First-principles data

Cd3 Pb1 Se4 (space group I4̄2m, no. 121) / DFT (PBEsol) / CBM effective mass: 0.57 m_e
ordered Sc₀.₅Ga₀.₅N (space group P2/m, no. 10) / PET-OMAD-S (machine-learned potential) / cell volume per atom: 10.3 Å3/atom
Be3 Se1 Te4 Zn2 (space group R3m, no. 160), uniaxial strain ∥ [112̄0]: -2.25%, transverse dimensions constant / DFT (r2SCAN) (remark: without LO-TO splitting) / highest Γ-point phonon frequency: 526 cm-1
Bi1 In2 S4 Sb1 (space group P2/m, no. 10) / DFT (r2SCAN) / ρ_calc: 5.642 g/cm^3 / mean nearest-neighbour distance: 2.876 Å / a-axis length: 7.049 Å / b-axis lattice constant: 4.071 Å / lattice parameter c: 7.443 Å / conventional-cell β: 108.4 deg
Cu2 In1 (space group C2/c, no. 15), under biaxial strain of +2.4% in the (010) plane, other dimensions fixed / DFT (LDA) / density of states N(E) averaged over approximately E_F ± 0.2 eV: 0.287 states/eV per atom
V2WTi (space group Fm-3m), at 3 GPa / DFT (PBEsol) / cell volume per atom: 14.1 Å3/atom
Al1 Nb1 O4 (space group I4₁md, no. 109) / DFT (r2SCAN) / lowest q = 0 optical phonon frequency ν_opt (minus sign if imaginary): 76.39 cm-1 / average lattice thermal conductivity at 300 K: 6.906 W/m-K / lattice thermal conductivity perpendicular to the c axis at 300 K: 7.155 W/m-K / lattice contribution to the c-axis thermal conductivity at 300 K: 6.407 W/m-K / mean phonon thermal conductivity κ_ph at 300 K, excluding phonon-isotope scattering: 6.907 W/m-K [experiment: Al1 Nb1 O4 (C2/m): thermal conductivity 2 W/(m K) (polycrystal, 90.6% dense, 298 K, laser flash with DSC heat capacity)]
CdHg2TeSSe (space group P21) / Stillinger-Weber (force field) / incompressibility: 52 GPa
Au3 Cl3 Cs3 K2 Rb1 (space group Cm, no. 8) / SCAN+rVV10 / ΔE_mix vs. R3m CsRbAuCl and R3m CsKAuCl: 0.798 meV per atom
Sb1 Se4 Te1 (space group P2/m, no. 10) / DFT (r2SCAN) / ρ_calc: 5.775 g/cm^3 / mean nearest-neighbour distance: 2.685 Å / a-axis length: 5.414 Å / b-axis lattice constant: 3.988 Å / lattice parameter c: 7.557 Å / conventional-cell β: 95.05 deg
C3 Ge1 Si1 Sn5 (space group Cm, no. 8) / HISS / calculated VBM–CBM gap: 0.00 eV
2H-MoTe₂, +2% isotropic strain within the (0001) plane / r²SCAN+rVV10 / cell volume per atom: 26.5 Å3/atom [experiment: unstrained MoTe2 (P63/mmc): volume 24.96 Å³/atom (diffraction)]
Mg4 S2 Se1 Te1 (space group Cm, no. 8) / DFT (r2SCAN) / Voigt–Reuss–Hill shear modulus: 17.30 GPa / Hill Young's modulus E_H: 46.50 GPa / Poisson's ratio (Hill): 0.344 / aggregate compressional wave velocity V_P: 4.978 km s⁻¹ / transverse sound velocity v_t of the polycrystalline aggregate: 2.431 km s⁻¹
Cu3 Hf1 S4 (space group I4̄2m, no. 121) / hybrid DFT (HSE06) / enthalpy of formation: -0.72 eV per atom
Ba2SiGe (space group Amm2) / DFT (PBEsol) / calculated VBM–CBM gap: 0.00 eV
Mg3Zn3Se5Te (space group P3m1) / PBEsol+SOC / calculated VBM–CBM gap: 0.44 eV
Sn5Ge2Si3 (space group Imm2), -2.4% biaxial strain in the (100) plane / DFT (r2SCAN) / cell volume per atom: 26.9 Å3/atom
Cu3 Rb1 S2 (space group C2/m, no. 12) / hybrid DFT (HSE06) (remark: without LO-TO splitting) / highest Γ-point phonon frequency: 315 cm-1
Mg5CdS6 (space group C2/m) / PET-OMAD-S (machine-learned potential) / enthalpy of formation: -1.33 eV per atom
NbO-type WN, under biaxial strain of +2% in the (001) plane, other dimensions fixed / DFT (r2SCAN) / mean nearest-neighbour distance: 2.064 Å / shortest W nearest-neighbour distance: 2.050 Å / longest W–neighbour distance in the first coordination sphere: 2.091 Å
Ir2 Ni1 Pt1 (space group I4̄m2, no. 119), +0.75% isotropic strain within the (001) plane / DFT (r2SCAN) / density of states N(E) averaged over approximately E_F ± 0.2 eV: 1.149 states/eV per atom / average electron speed at the Fermi level: 3.454 10⁵ m/s / E_strain: 2.400 meV per atom / ⟨σ_∥⟩ (tension positive): 3.547 GPa
tetragonal YNbO₄ (space group I4₁/a, no. 88), +1.5% [001] uniaxial strain / DD-RSH-CAM+SOC / calculated VBM–CBM gap: 6.80 eV [experiment: unstrained YNbO4 (C2/c): optical gap 4.3 eV (luminescence excitation spectrum)]
Al1 As3 In3 Sb1 (space group R3m, no. 160) / DFT (PBEsol) / cell volume per atom: 28.3 Å3/atom
Mo1 Se4 V1 (space group P6̄m2, no. 187) / rVV10 / cell volume per atom: 21.2 Å3/atom
Zr2AlN (space group R-3m), on the lattice of Ti2AlN / DFT (LDA) / density of states N(E) averaged over approximately E_F ± 0.2 eV: 0.293 states/eV per atom / average electron speed at the Fermi level: 5.091 10⁵ m/s
K1 N2 P1 (space group Fd3̄m, no. 227) / SCAN / cell volume per atom: 12.6 Å3/atom
Al1 Ba4 Ga1 Te8 (space group Pm, no. 6) / DFT (PBEsol) / enthalpy of formation: -1.16 eV per atom
Au4 Ca1 Pd6 Y1 (space group Immm, no. 71) / hybrid DFT (HSE06) / enthalpy of formation: -0.56 eV per atom
N2 Nb1 Ti2 W1 (space group P4mm, no. 99) / DFT (PBEsol) / incompressibility: 233 GPa
Al3 C1 N2 Ti6 (space group C2/m, no. 12) / r²SCAN+D3(BJ) / enthalpy of formation: -1.11 eV per atom
Se3 Zr1 (space group P2₁/m, no. 11), +3% isotropic strain within the (001) plane / r²SCAN+D3(BJ) / cell volume per atom: 25.0 Å3/atom [experiment: unstrained Se3 Zr1 (P21/m): volume 23.74 Å³/atom (diffraction)]
MgAs4O8 (space group P-1) / MACE-MPA-0 (machine-learned potential) (remark: without LO-TO splitting) / highest Γ-point phonon frequency: 699 cm-1